Calculated properties

vdW-DF-cx gives Sr₄AgAu₃Bi₄ (Cm) a DOS near EF (about ±0.4 eV) of 0.127 states/eV per atom. HSE06 gives LuVN₂ (P6₃/mmc) (constrained to the LuNbN₂ lattice) a calculated minimum direct band gap of 0.564 eV. PET-OMat-S+D3(BJ) (machine-learned potential) gives InGaSSe₂ (R3m) an elastic tensor component C44 of 10.22 GPa and a ν_VRH of 0.266. PBEsol gives LaOsSi₃ (I4mm) (-1% equibiaxial strain in (001)) a DOS near EF (about ±0.2 eV) of 0.367 states/eV per atom, an E(ε) − E(0) of 2.379 meV per atom and a half-trace of the in-plane stress tensor (compression negative) of -2.223 GPa. PBEsol gives Zr₂WMo₃N₆ (P312) a formation energy per atom of -0.9 eV per atom. r2SCAN predicts that WGeSi (C2/m) has an electron-phonon coupling parameter of 0.107 and an electronic mean free path at room temperature of 31.55 nm. r2SCAN predicts that Ba₂OTe (P4/nmm) (remark: without LO-TO splitting) has a highest phonon wavenumber at q = 0 (without LO–TO splitting) of 372 cm⁻¹. HSE06 gives LaScCu₂O₂Te₂ (P4mm) a formation energy per atom of -1.9 eV per atom. PBEsol+D3 predicts that Rb₃K₃Hg₃Te₂Se (Imm2) (remark: doubtful) has a hole effective mass mh* harmonically averaged over directions of 0.631 m₀. r2SCAN predicts that Mo2TiSi3 (Amm2) (remark: without LO-TO splitting) has a highest phonon wavenumber at q = 0 (without LO–TO splitting) of 399 cm⁻¹. LDA gives RuCuGa₂ (P4/mmm) (constrained to the RuIrGa₂ lattice) a DOS near EF (about ±0.2 eV) of 0.498 states/eV per atom. PET-OMat-S (machine-learned potential) gives RuSn (P6₃/mmc) (remark: without LO-TO splitting) a highest phonon wavenumber at q = 0 (without LO–TO splitting) of 204 cm⁻¹. PET-MAD-S 1.6 (machine-learned potential) gives Ti2TaMoNb2C6 (C2) (-1.5% biaxial strain in the (001) plane, other dimensions held) (remark: without LO-TO splitting) a highest phonon wavenumber at q = 0 (without LO–TO splitting) of 705 cm⁻¹. r2SCAN predicts that Mg₄Se₃Te (Cm) (remark: without LO-TO splitting) has a highest phonon wavenumber at q = 0 (without LO–TO splitting) of 309 cm⁻¹. Measurements on K2PtS2 (Immm) at ambient pressure find a volume of 23.82 Å³/atom (diffraction). PBEsol gives K₂PtS₂ (Cmc2₁) (at 3 GPa) an average volume per atom of 23 Å³ per atom. r²SCAN+SOC gives Ag₄SrAs₂ (R3̄m) a formation energy per atom of -0.4 eV per atom.